First-principles data

Formula; Symmetry; System; Method; Result; experiment
SrAl₂ZrO₆ (strontium aluminum zirconium oxide); R32; -; rigid-ion Morse (force field); atomic volume 10.4 Å³ per atom; -
YSeH; P-6m2; -; GGA-PBE; effective mass of electrons 0.26 m_e; -
GaAlAs2; P3m1; P3m1 order with 33% unlike pairs; GGA-PBE; enthalpy of formation -0.41 eV atom⁻¹; -
Cs₂TlBiBr₆ (cesium thallium bismuth bromide); I4/mmm; -; PET-OMAD-S (machine-learned potential); atomic volume 40.9 Å³ per atom; -
ordered MoSe₁.₅Te₀.₅; P3m1; under biaxial strain of +1.5% in the (0001) plane; HSE06@PBE; theoretical bandgap 0.97 eV; MoSe1.5Te0.5 (alloy, P63/mmc): optical gap = 1.42 eV (1 layer, photoluminescence peak)
AgBiIP; Pm; under an applied pressure of 1.5 GPa; GGA-PBE; atomic volume 27.1 Å³ per atom; -
Mn2Ag4GaSi; R-3m; -; GGA-PBEsol; "electronic DOS in a window of about ±0.2 eV centered on the Fermi energy 0.333 states/eV per atom; degree of spin polarisation around E_F -13.86 %; largest on-site spin moment 3.761 Bohr magnetons"; -
alpha-lithia; -; under biaxial strain of +1.2% in the (001) plane; GGA-PBE; atomic volume 8.4 Å³ per atom; unstrained Li2O (Fm-3m): volume = 8.19 Å³/atom (diffraction)